Hf2 O8 Si1 Sn1 in #119, +3% biaxial strain in the (001) plane, other dimensions held; GGA-PBEsol; computed smallest direct gap 3.198 eV
ordered Cs0.5Na0.5I in #164, on the lattice of CsInI2; GW (G0W0 from PBE); computed smallest direct gap 5.300 eV
half-Heusler HfPtSn; PBE0; computed smallest direct gap 3.138 eV
As1 Na3 Se3 in #161, on the lattice of Ag3AsSe3; GGA-PBEsol; computed smallest direct gap 1.735 eV
ordered Hf0.5Zr0.5O2 in #7; GW (G0W0 from PBEsol); computed smallest direct gap 5.957 eV
Cd1 Cl2, atomically thin sheet, -1% biaxial strain in its plane; vdW-DF2; computed smallest direct gap 3.631 eV
ordered Mg0.5Zn0.5O in #160, +0.8% biaxial strain in the (0001) plane; HSE06@PBE; computed smallest direct gap 3.437 eV [measured: Mg0.5Zn0.5O (alloy, P63mc): band gap = 4.5 eV (film)]
Mn2 P2 S3 Se3 in #8; DFT-LDA; computed smallest direct gap 0.689 eV
Hf1 O9 Pb3 Ti2 in #25; HSE; computed smallest direct gap 3.580 eV
ordered Cd0.5Zn0.5S in #156; TPSS; computed smallest direct gap 1.637 eV
ordered Ge0.75Si0.25O2 in #5, -1% biaxial strain in the (001) plane; GLLB-SC; computed smallest direct gap 6.905 eV
α-NaOH, -0.5% uniaxial strain along [100]; GGA-PBE; computed smallest direct gap 2.843 eV
Al1 N1 in #194, at 2 GPa; GW (G0W0 from PBE); computed smallest direct gap 3.791 eV [measured: Al1 N1 (F-43m): smallest direct gap = 5.93 eV (film, spectroscopic ellipsometry)]
ordered CdS0.5Se0.5 in #115; HSEsol; computed smallest direct gap 1.661 eV
ordered In0.5Ga0.5S in #187, on the lattice of InGaSe2; PBEsol+D3(BJ)-ATM; computed smallest direct gap 0.607 eV
ordered Sn0.25Si0.75 in #115, -1.5% biaxial strain in the (001) plane; r²SCAN; computed smallest direct gap 0.695 eV